Simulation summary

With HSE06, we obtain for InAl7N8 [Cm] a high-frequency dielectric constant ε_∞ of 4.38, a minimum optical phonon frequency at q = 0 of 148 cm⁻¹ and a maximum zone-center phonon frequency with LO-TO splitting of 891 cm⁻¹. Calculations on NbVO4 [I4_1md, no. 109] with r2SCAN+U yield an incompressibility of 222 GPa. Calculations on BiAlSb2O8 [C2/c, no. 15] (temperature: 300) with Boltzmann equation in PET-MAD, on a structure that the potential relaxed and DFT didn't yield an average κ_L at 300 K (MLIP, BTE) of 6.87 W/m·K, a κ_L along the highest-κ_L direction (BTE, MLIP, 300 K) of 8.91 W/m·K, a min. principal κ_L (300 K, BTE, MLIP) of 5.30 W/m·K, a ratio of largest to smallest principal lattice thermal conductivity at 300 K from the phonon Boltzmann equation with a machine-learnt potential of 1.68, an orientation-averaged phonon thermal conductivity at 300 K excluding phonon-isotope scattering (BTE with MLIP force constants) of 6.89 W/m·K and a mean ratio of phonon linewidth to phonon frequency at 300 K from the Boltzmann equation with MLIP force constants of 1.18 %. With r2SCAN+U, we obtain for Ag2Ni3Mn3FePt(AsO4)2(PO4)4 [P2, no. 3] a ΔH_f of -1.8 eV atom⁻¹. With fully quasi-harmonic phonons in HSE06 (with r2SCAN's k-mesh correction), we obtain for RhBO3 [R-3c, no. 167] a full-QHA orientation-averaged linear expansion coefficient α_L at 300 K with the HSE06 hybrid functional of 3.9 ppm/°C. Calculations on ZnAl2SiN4 [I-42m, no. 121] (temperature: 300, grain: 20) with r²SCAN yield a κ_ph ∥ c (300 K, BTE, r2SCAN) of 72.42 W/m·K. Calculations on CaInF3 [R-3c, no. 167] with r²SCAN yield an atomic volume of 17 Å^3/atom. With HSE06, we obtain for Mg3GaAlTe4 [I-4m2] a theoretical bandgap energy of 0.7 eV. With r²SCAN, we obtain for Ca2LuO2N [I4/mmm] a theoretical density of 6.12 g/cm³, a signed distance to the hull of all other phases (positive above) of 49 meV atom⁻¹ and a cohesive energy of 5.95 eV atom⁻¹. With isotropic Eliashberg theory in r2SCAN, we obtain for hexagonal PdTe a T_c (iso. Eliashberg, r2SCAN) of 4.0 K. Experimentally, it has a superconducting temperature of 3.85 K (B8_1). Calculations on CrAlB [Cmcm, no. 63] with r²SCAN yield a ΔH_f of -0.3 eV atom⁻¹. Calculations on NiP [Pbca] with r²SCAN yield a theoretical density of 5.96 g/cm³, a signed distance to the hull of all other phases (positive above) of 17 meV atom⁻¹, a cohesive energy of 4.49 eV atom⁻¹ and a D(E_F) of 0.29 per eV per atom. Calculations on ordered Sn0.5Ge0.5Se [P2_1/c, no. 14] (temperature: 600, bands: hse06, carriers: electrons, doping: 19) with r2SCAN's bands fitted to HSE06's (with spin-orbit coupling) yield an energy gap E_g of the band structure used, at the HSE06+SOC level of 1.22 eV. With Boltzmann equation in PET-MAD, on a structure that the potential relaxed and DFT didn't, we obtain for NaTi2Cl9 [P63/m] (temperature: 300) a mean ratio of phonon linewidth to phonon frequency at 300 K from the Boltzmann equation with MLIP force constants of 9.90 %. With r²SCAN, we obtain for 4H-SiC [P6_3mc, no. 186] a highest piezoelectric coupling k² for thickness-longitudinal vibration of 0.0 %, a maximum longitudinal piezoelectric coefficient d_33 of 0.2 pC/N, a maximum longitudinal piezoelectric stress coefficient of 0.12 C/m², a highest e31,f of a substrate-clamped film of 0.05 C/m², a highest longitudinal piezoelectric g constant of 2.4 mV m/N and a maximum energy harvesting figure of merit e31,f²/ε of 0.0 GPa. With r²SCAN, we obtain for the (105) surface of CsPd2P2 [I4/mmm] a WF of 3.1 eV. Calculations on Ca3Al2Ge3O12 [Ia-3d, no. 230] with r²SCAN yield a ΔH_f of -2.8 eV atom⁻¹. With r²SCAN, we obtain for ZrN [P6_3/mmc, no. 194] a ΔH_f of -1.8 eV atom⁻¹. Measurements on ZrN (cubic, Fm-3m) find a formation enthalpy of -366 kJ/mol. Calculations on BaSrMg4BiAs3 [C2/m, no. 12] with r²SCAN yield a G of 33 GPa and a Young's modulus of elasticity of 80 GPa. Calculations on MgCoAlO4 [P4_122, no. 91] with r2SCAN+U yield a ΔH_f of -2.6 eV atom⁻¹. With HSE06 with independent particles, we obtain for SrSmFeO4 [Aem2, no. 39] (wavelength: 193) an α_HSE06(193 nm) of 44.29 per μm, a HSE06 high-frequency dielectric constant in the independent-particle approximation of 4.12 and an Abbe number from the HSE06 band structure of 25.5. Calculations on the (110) surface of Si2ON2 [Cmc21] with r²SCAN yield a surface energy γ of 2.0 J m-2. Calculations on Pa2BeB10 [Cmmm, no. 65] with r²SCAN yield a highest zone-centre vibrational wavenumber excluding the longitudinal-optical (LO) shift of 1352 cm⁻¹, a lowest optic-mode frequency ω_opt,min of 70 cm⁻¹ and a phonon ω_rms of 643 cm⁻¹. Calculations on SrLa2O4 [Fd-3m] with HSE06 yield an atomic volume of 20 Å^3/atom. Calculations on ZnGa2O4 [P4_122, no. 91] with HSE06 yield a theoretical bandgap energy of 3.7 eV. Calculations on MgPtS3 [R-3, no. 148] with r2SCAN+rVV10 yield a net magnetization of 0.0 μB/atom. Calculations on Na2SeO4 [Cmcm] with HSE06 yield an atomic volume of 14 Å^3/atom. In the lab, Na2SeO4 (Fddd) shows a volume of 13.94 Å³/atom (diffraction). Calculations on Sn3TaO8 [Immm] (wavelength: 633, thickness: 10) with r2SCAN, from the optical spectrum yield an intraband plasma frequency of 1.00 eV. With r²SCAN, we obtain for Li2Ag4As2TeS7 [Pm, no. 6] a ΔH_f of -0.4 eV atom⁻¹. Calculations on the (110) surface of famatinite (Cu3SbS4) with r²SCAN yield a surface energy γ of 0.3 J m-2. Calculations on MnCo3 [Cmcm, no. 63] with r²SCAN yield an incompressibility of 181 GPa. With PBEsol, we obtain for Sc5MgOs4 [P4/m, no. 83] an atomic volume of 17 Å^3/atom.